Computed values

Task: estimate the PET-MAD-S 1.6 (machine-learned potential) result for Al2Zr2Zn (I4/mmm).
Answer: bulk modulus 103 GPa

Q: What does PBEsol give for Ag1 Ba1 Cd2 Ge1 (I4mm)?
A: The bulk modulus is 56 GPa.

Task: estimate the LDA result for Cr2 Nb1 W1 (Fm-3m).
Answer: bulk modulus 276 GPa

In experiments on HgF2 (Fm-3m), the bulk modulus is 94.4 GPa (powder, high-pressure X-ray diffraction).
Task: estimate the PBEsol result for cubic mercury(II) fluoride.
Answer: bulk modulus 101 GPa

Q: What does PBEsol give for C3 V5 W1 (P3m1)?
A: The bulk modulus is 252 GPa.

Task: estimate the PBEsol result for ScIn2Al (P4/mmm).
Answer: bulk modulus 73 GPa

Task: estimate the PET-MAD-S 1.6 (machine-learned potential) result for Cu6 Hg3 Ir2 Mg1 (R3m).
Answer: bulk modulus 131 GPa

Task: estimate the PBEsol result for Bi3 Ga3 Se2 Te4 (P-1).
Answer: bulk modulus 40 GPa

Task: estimate the PBEsol result for V4Mo (R-3m).
Answer: bulk modulus 213 GPa

Task: estimate the SevenNet-0 (machine-learned potential) result for ordered MoAs0.5P0.5 (Imm2).
Answer: bulk modulus 165 GPa

Q: What does vdW-DF-C09 give for Al1 Li2 Se4 Tl1 (I-4)?
A: The bulk modulus is 34 GPa.

Q: What does HSE06 give for ordered Zr2In0.5Al0.5 (P-6m2)?
A: The bulk modulus is 107 GPa.

Q: What does PBEsol give for Mo1 Ru1 (Pmma)?
A: The bulk modulus is 304 GPa.

Task: estimate the PET-OMat-S (machine-learned potential) result for BaRhIrGa2 (I-4m2).
Answer: bulk modulus 53 GPa

Task: estimate the HISS+SOC result for BaGa2O4 (I41/a).
Answer: bulk modulus 117 GPa

Task: estimate the PBEsol result for Al4 As4 Ga1 Sb1 (I-4m2).
Answer: bulk modulus 67 GPa

Q: What does PBEsol give for Zn7S4Se3 (R3m)?
A: The bulk modulus is 72 GPa.

Task: estimate the GFN1-xTB (tight binding) result for GaAl3As3Sb (R3m).
Answer: bulk modulus 55 GPa

Task: estimate the rVV10 result for Hf2 S4 Se2 Zr1 (P3m1).
Answer: bulk modulus 38 GPa

Task: estimate the PET-OMat-S (machine-learned potential) result for ordered Zr0.5Ti0.5As (P-3m1).
Answer: bulk modulus 109 GPa

Task: estimate the PET-OMAD-S+D3(BJ) (machine-learned potential) result for Sc3In3HfSe8 (R-3m).
Answer: bulk modulus 41 GPa

Q: What does PET-MAD-S 1.6 (machine-learned potential) give for MoVAl6 (P4/mmm)?
A: The bulk modulus is 129 GPa.

Task: estimate the PBEsol result for Cd3 Pb1 Se2 Te2 (Amm2).
Answer: bulk modulus 39 GPa

Q: What does vdW-DF2 give for Ag2 Br6 Hf1 (P-31m)?
A: The bulk modulus is 15 GPa.